crystal & symmetry & system & method & remark & result & measured \\
\hline
NiBr2 & P-3m1 & started as octahedral (1T) & LDA (VWN) & doubtful: it includes the strain energy of another functional's geometry & energy relative to the P42/mnm structure 0.610 meV/atom & - \\
B3NP2 & P3m1 & - & WC & doubtful: it includes the strain energy of another functional's geometry & formation energy -0.30 eV per atom & - \\
LaYPt4Ga4 & P4mm & pressure: 8 GPa & PET-OMat-S (machine-learned potential) & - & volume 18.2 Å³ per atom & - \\
ordered GaTe0.25Se0.5S0.25 & P3m1 & P3m1 ordering, 0% unlike pairs & optB86b-vdW & - & calculated band gap 0.30 eV & - \\
Co2NiGe6 & P-3m1 & - & SevenNet-0 (machine-learned potential) & without LO-TO splitting & highest zone-center phonon 233 cm⁻¹ & - \\
SrHfO2 & R3m & - & vdW-DF-C09 & - & volume 18.2 Å³ per atom & - \\
TaP & I41md & - & PET-OMat-S (machine-learned potential) & - & volume 15.9 Å³ per atom & - \\
WMoIrPt & Pmm2 & under uniaxial strain of +2% in the [001] direction & LDA (VWN) & - & density of states within about 0.2 eV of the Fermi level 0.521 states/eV per atom; mean Fermi velocity 5.299 10⁵ m/s & - \\
SnSi2CGe2 & Imm2 & (001) in-plane biaxial strain of +2%, no out-of-plane cell relaxation & GGA-PBEsol & doubtful & energy relative to the unstrained cell 8.712 meV/atom & - \\
ordered Sn0.5Si0.5O2 & P21 & - & RPBE+D3 & - & electron effective mass 0.63 electron masses & - \\
InGa3P4 & R3m & - & optB88-vdW & - & calculated smallest direct gap 0.875 eV & - \\
ordered W0.5Mo0.5Se2 & P-6m2 & +1% isotropic strain within the (0001) plane & r2SCAN+D3(BJ) & - & lattice constant a 3.335 Å; lattice constant c 12.98 Å; density 7.911 g/cm³; mean distance to the nearest neighbour 2.536 Å; shortest distance from W to its first shell of neighbours 2.538 Å; longest distance from W to its first shell of neighbours 2.538 Å & - \\
PbSiCSn & P3m1 & - & r²SCAN & doubtful: it includes the strain energy of another functional's geometry & formation energy 0.65 eV per atom & - \\
CsCl-type RuAl & - & using the RuGa cell parameters & DFT-LDA & - & elastic constant C44 134.4 GPa; Poisson's ratio (Hill average) 0.280; longitudinal speed of sound in a polycrystal 6.752 km/s; transverse speed of sound in a polycrystal 3.735 km/s; elastic Debye temperature 525.8 K & unstrained RuAl (Pm-3m): Poisson's ratio = 0.28 (polycrystal, experimental column of Table 8) \\
MnFe7 & Cmmm & - & SevenNet-l3i5 (machine-learned potential) & - & formation energy -0.03 eV per atom & - \\
VSe & Cmcm & +3% biaxial strain in the (001) plane, other dimensions held & GGA-PBEsol & - & mean distance to the nearest neighbour 2.591 Å; shortest distance from Se to its first shell of neighbours 2.591 Å; longest distance from Se to its first shell of neighbours 2.622 Å & - \\
HfSi5N8 & Pm & - & PET-OMat-S+D3(BJ) (machine-learned potential) & - & formation energy -1.21 eV per atom & - \\
LiTi2MnF10 & Fdd2 & - & r²SCAN & - & magnetic moment 0.29 μB per atom & - \\
NaSbP2 & Fd-3m & - & SevenNet-l3i5 (machine-learned potential) & - & volume 41.0 Å³ per atom & - \\
VWCrN3 & P3m1 & using the TaWCrN3 cell parameters & GGA-PBEsol & - & magnetic moment 0.18 μB per atom & - \\
Ca3Cu2O4Cl2 & I4/mmm & +2.4% [001] uniaxial strain, lateral dimensions fixed & GGA-PBEsol & - & calculated band gap 0.00 eV & unstrained Ca3Cu2O4Cl2 (I4/mmm): band gap = 1.4 eV (single crystal, 77 K, scanning tunnelling spectroscopy) \\
LuYGa2O6 & Imm2 & using the LuYAl2O6 cell parameters & GGA-PBEsol & doubtful & hole mass (harmonic mean over directions) 0.861 m_e & - \\
BN & F-43m & -2% isotropic strain within the (001) plane & GW (G0W0 from PBE) & - & calculated band gap 5.81 eV & unstrained BN (cubic (zincblende), F-43m): band gap = 6.0 eV (indirect) \\
GaBP2 & P-4m2 & -2% isotropic strain within the (001) plane & B3LYP & - & calculated band gap 1.35 eV & - \\
Sr2HfRuO6 & I4/m & - & SevenNet-0 (machine-learned potential) & without LO-TO splitting & highest zone-center phonon 757 cm⁻¹ & - \\
NaNbO3 & P4/mbm & pressure: 8 GPa & HSE06@PBE & - & calculated band gap 3.72 eV & NaNbO3 (Pbcm) at ambient pressure: band gap = 3.4 eV (photoconductivity) \\
ordered InSb0.8As0.2 & R3m & +3% [0001] uniaxial strain, lateral dimensions fixed & DFT-LDA & - & density of states within about 0.2 eV of the Fermi level 0.042 states/eV per atom & - \\
NaFeS2O8 & P-3m1 & - & r²SCAN & - & magnetic moment 0.00 μB per atom & - \\
ordered AlAs0.5Sb0.5 & F-43m & -1.5% isotropic strain within the (001) plane & GGA-PBEsol & - & volume 25.6 Å³ per atom & - \\
monoclinic HfO2 & P21/c & - & GGA-PBEsol & - & volume 11.3 Å³ per atom & volume = 11.53 Å³/atom (diffraction) \\
W6PtPd & P4/mmm & - & r²SCAN & - & density of states within about 0.2 eV of the Fermi level 0.720 states/eV per atom & - \\
ZrWC2 & P-6m2 & +1% biaxial strain in the (0001) plane & GGA-PBE & - & volume 11.9 Å³ per atom & - \\